First-principles data

PBE+D4 predicts that trigonal InAl3N4 (space group P3m1) (P = 6 GPa) has a theoretical band gap of 1.51 eV.
HSEsol predicts that orthorhombic InGa2As3 (space group Imm2) (+0.5% (010) biaxial strain) has a theoretical band gap of 0.78 eV.
As measured, unstrained ZnO (zinc blende, F-43m) has a band gap of 3.27 eV. HSE06@PBE predicts that B3 zinc monoxide (+1.6% axial strain along [111] at fixed cross-section) has a theoretical band gap of 2.30 eV.
GFN1-xTB (tight binding) gives trigonal Ge3SiC4 (space group P3m1) (remark: doubtful: it relaxed to a cell whose proportions differ from the given one's by over 8%) a theoretical band gap of 1.71 eV.
LDA gives rhombohedral Ni3Fe (space group R-3m) (+2% uniaxial strain parallel to [11-20]) a theoretical band gap of 0.00 eV.
LDA predicts that monoclinic LiPd2FeO4 (space group C2/m) (+3% (010) biaxial strain) has a theoretical band gap of 0.00 eV.
r2SCAN gives rhombohedral ScGaO3 (space group R-3) (R-3-type order, 25% pairs of dissimilar atoms) a theoretical band gap of 4.94 eV.
In experiments on unstrained HfSe2 (P-3m1), the band gap is 1.1 eV. LAK predicts that 1T-hafnium(IV) selenide (-1.5% (0001) biaxial strain) has a theoretical band gap of 0.58 eV.
PBE0@PBE gives Sr2LaRuO6 (space group R-3) (-1.5% biaxial strain in the (11-20) plane) a theoretical band gap of 3.01 eV.
Experiment gives BaCd2P2 (P-3m1) a band gap of 1.51 eV (extrapolated with Varshni's formula, for 0 K, by photoluminescence). HSE03 gives trigonal BaCd2P2 (space group P-3m1) a theoretical band gap of 1.34 eV.
LAK predicts that TiMo3CN3 (space group P3m1) (+1.6% biaxial strain in the (0001) plane) has a theoretical band gap of 0.00 eV.
As measured, GaP (P63mc) has a band gap of 2.19 eV (nanostructure, film, 10 K, photoluminescence excitation). LDA predicts that wurtzite gallium monophosphide (space group P6_3mc) (-1.6% uniaxial strain parallel to [0001]) has a theoretical band gap of 1.06 eV.